r²SCAN+U run on lead hafnate (R-3c) finished: volume per atom = 13.9 Å3/atom [measured: PbHfO3 (Pbam): volume 14.12 Å³/atom (diffraction)]
DFT (r2SCAN) run on Mo17Ti2HfFeNiS39 (P1) (remark: the magnetic order is undecided) finished: energy of the lowest non-ferromagnetic order relative to the ferromagnetic state = 0.0 meV per magnetic atom
DFT (LDA) run on V8Sc12C19 (R-3m) finished: bulk modulus B_0 = 205 GPa
r²SCAN+rVV10 run on In2SiSe4 (I222) finished: formation energy per atom = -0.53 eV/atom
DFT (r2SCAN) run on (10-11) Nb3BiLi12O16 surface (R3m) finished: E_surf = 0.95 J/m^2
r²SCAN+U+rVV10 run on alpha-V2O5 (Pmmn) finished: calculated density = 3.49 g/cc, decomposition energy ΔE_d (compound minus competing phases) = 12 meV atom⁻¹ [measured: density 3.357 g/cm³ (rhombic, 291 K)]
r²SCAN+rVV10 run on defect chalcopyrite Al2CdTe4 (I-4) finished: formation energy per atom = -0.55 eV/atom
DFT (r2SCAN) run on V2Ge2N (P63/mmc), neutral Ge vacancy finished: change in net magnetic moment per vacancy = 0.10 μB
hybrid DFT (HSE06) run on Ba7PoS6 (R-3) finished: calculated E_gap = 2.65 eV
r²SCAN+rVV10 run on LaS2H2Cl (P21/m) finished: calculated density = 3.46 g/cc, decomposition energy ΔE_d (compound minus competing phases) = -8 meV atom⁻¹, cohesive energy = 4.17 eV/atom
DFT (r2SCAN) run on pyrite-type rhodium dioxide finished: calculated density = 7.89 g/cc, decomposition energy ΔE_d (compound minus competing phases) = 56 meV atom⁻¹, cohesive energy = 4.61 eV/atom, density of states at the Fermi energy = 0.33 per eV per atom [measured: RhO2 (tetragonal, P42/mnm): density 7.2 g/cm³ (298 K)]
r²SCAN+rVV10 run on Cd6Cs2S7 (P-421m) finished: volume per atom = 26.9 Å3/atom
DFT (r2SCAN) run on Ta5C4 (I4/mmm) finished: volume per atom = 12.1 Å3/atom
band alignment (HSE06, as a correction to r²SCAN) run on (001) double perovskite TaGaCa2O6 surface, against: GaN (remark: from the mean of two faces 2.0 eV apart; about 1.8 eV more on a face of like energy) finished: HSE06 valence band offset (hole barrier) from GaN = 0.28 eV
DFT (r2SCAN) run on PtRhCsGe2 (I-4m2) finished: volume per atom = 25.2 Å3/atom
DFT (r2SCAN) run on GaRh4NbMg4 (Amm2) finished: bulk modulus B_0 = 109 GPa
DFT (r2SCAN) run on CuSr4O6 (C2/c) finished: formation energy per atom = -2.32 eV/atom
DD-r²SCANH with spin-orbit coupling run on Mg3HgSe4 (P-43m) finished: calculated E_gap = 2.76 eV
DFT (r2SCAN) run on Al7MgAg23EuF48 (P1) finished: modulus of rigidity = 12 GPa, modulus of elasticity = 33 GPa
r²SCAN+rVV10 run on Hg30CuGdSe8S24 (Cm) (remark: the magnetic order is undecided) finished: net magnetization = 0.11 μB/atom
DFT (r2SCAN) run on Tc2CrCa2O12 (P21) finished: calculated density = 3.03 g/cc, decomposition energy ΔE_d (compound minus competing phases) = 27 meV atom⁻¹, cohesive energy = 5.31 eV/atom
DFT (r2SCAN) run on InCd2Pd (P63/mmc) finished: bulk modulus B_0 = 88 GPa
a learned potential (on structures that it relaxed and DFT didn't) run on lithium iron(III) oxide (Fd-3m), ion: Li, by: vacancy, directions: 1 finished: ML-potential V_Li hopping barrier E_mig for the easiest percolating pathway = 0.26 eV
r²SCAN+rVV10 run on YSr2KTe4 (Cmmm) finished: formation energy per atom = -1.84 eV/atom
DFT (r2SCAN) run on (110) RhZrGe surface (F-43m) finished: E_surf = 1.53 J/m^2
DFT (r2SCAN) run on OsFeLaSi2 (I-4m2) finished: bulk modulus B_0 = 126 GPa
DFT (r2SCAN) run on (111) Mn6SiB2 surface (Immm) finished: ΔE_O* (r2SCAN) = -1.48 eV, ΔE_N* (r2SCAN) = -0.92 eV, r²SCAN adsorption energy difference ΔE_N* − ΔE_O* = 0.57 eV
DFT (r2SCAN) run on WScBaKO6 (P42/mmc) finished: modulus of rigidity = 100 GPa, modulus of elasticity = 249 GPa
DFT (r2SCAN) run on Al2ZnW (I4/mmm) finished: volume per atom = 14.6 Å3/atom
r²SCAN+rVV10 run on RbPSeS2 (Immm) finished: calculated density = 3.12 g/cc, decomposition energy ΔE_d (compound minus competing phases) = 7 meV atom⁻¹, cohesive energy = 3.40 eV/atom
r²SCAN+rVV10 run on Ti3In2Cl8 (R3m) finished: maximum magnetic moment on an individual atom = 0.96 μB, spontaneous magnetization = 0.00 T, energy of the lowest non-ferromagnetic order relative to the ferromagnetic state = -20 meV per magnetic atom
r²SCANh run on In14PdZnLa16O48 (P-1) finished: calculated density = 7.18 g/cc